Calculated properties

formula, space group, case, theory, remark, volume [Å³ per atom], measured
Pb3ZrTi2O9, Pmm2, -, DFT (PBEsol), -, 13, -
tetragonal HfO2, -, +0.5% biaxial strain in the (001) plane, rVV10, -, 11, unstrained HfO2 (P21/c): volume = 11.53 Å³/atom (diffraction)
cubic BiCs3, "Fm-3m, No. 225", at 2 GPa, MACE-MPA-0 (machine-learned potential), -, 45, -
GdCu5, P6/mmm, +2% biaxial strain in the (0001) plane, r2SCAN meta-GGA, doubtful, 15, unstrained GdCu5 (P6/mmm): volume = 15.02 Å³/atom (diffraction)
Sr2HfZrO6, P4/mcc, -, DFT (PBEsol), -, 14, -
orthorhombic Ti2SnBa3O9, "Cmm2, No. 35", -, DFT (PBEsol), -, 13, -
tetragonal PtRuBe2, "P4/mmm, No. 123", at 6 GPa, DFT (PBEsol), -, 11, -
tetragonal WSnO5, "I4mm, No. 107", at 6 GPa, PET-OMat-S (machine-learned potential), -, 18, -
monoclinic Ga3TeSe2, "Cm, No. 8", -3.6% biaxial strain in the (001) plane, PBE+D3(BJ), -, 25, -
tetragonal CaTiO3, I4/mcm, -, MACE-MPA-0 (machine-learned potential), -, 12, "volume = 11.76 Å³/atom (298 K, diffraction)"
rhombohedral MoAlN2, "R-3m, No. 166", -, DFT (PBEsol), -, 9, -
trigonal Cd5ZnTe6, "P31m, No. 157", +2% biaxial strain in the (0001) plane, Stillinger-Weber (force field), -, 34, -